GaS9SbTb4 (Aea2, orthorhombic) by r2SCAN => average volume per atom 22.2 Å³/atom; vs lab value: volume = 21.94 Å³/atom (293 K, diffraction)
PbTe3Tl4 (I4/mcm, tetragonal) by PBE+D3 => average volume per atom 32.0 Å³/atom; vs lab value: volume = 31.96 Å³/atom (diffraction)
NbO6Sr2Yb (P2_1/c, monoclinic) by HSE06 => average volume per atom 13.8 Å³/atom; vs lab value: volume = 13.83 Å³/atom (295 K, diffraction)
D023 Al3Zr (I4/mmm, tetragonal) by PBE+D3 => average volume per atom 16.8 Å³/atom; vs lab value: volume = 17.28 Å³/atom (diffraction)
La3Se4 (I-43d) by SCAN => average volume per atom 26.9 Å³/atom; vs lab value: volume = 26.45 Å³/atom (diffraction)
Mo4O15Y2 (P2_1/c, monoclinic) by r2SCAN0 => average volume per atom 15.7 Å³/atom; vs lab value: volume = 15.79 Å³/atom (293 K, diffraction)
vaesite (NiS2) by vdW-DF2 => average volume per atom 17.2 Å³/atom; vs lab value: volume = 15.33 Å³/atom (diffraction)
1T-PtS2 by OFR2 => average volume per atom 19.2 Å³/atom; vs lab value: volume = 18.26 Å³/atom (diffraction)
Br2Mg (P-3m1, trigonal) by PBE => average volume per atom 31.4 Å³/atom
Ni5Pr (P6/mmm, hexagonal) by r2SCANh => average volume per atom 13.9 Å³/atom; vs lab value: volume = 14.17 Å³/atom (diffraction)
defect chalcopyrite CdGa2S4 by AM05 => average volume per atom 22.7 Å³/atom; vs lab value: volume = 22.37 Å³/atom (diffraction)
antifluorite K2Se by PBEsol => average volume per atom 36.7 Å³/atom; vs lab value: volume = 37.69 Å³/atom (diffraction)
InPS4 (I-4, tetragonal) by HSE06+D3 => average volume per atom 23.1 Å³/atom; vs lab value: volume = 23.87 Å³/atom (diffraction)
CoPS3 (C2/m, monoclinic) by revPBE (remark: it relaxed far from the starting structure) => average volume per atom 26.1 Å³/atom
D019 Mg0.75Cd0.25 by vdW-DF3-opt2 => average volume per atom 21.4 Å³/atom
Br2Ti (P-3m1, trigonal) by PBE+D3 => average volume per atom 23.9 Å³/atom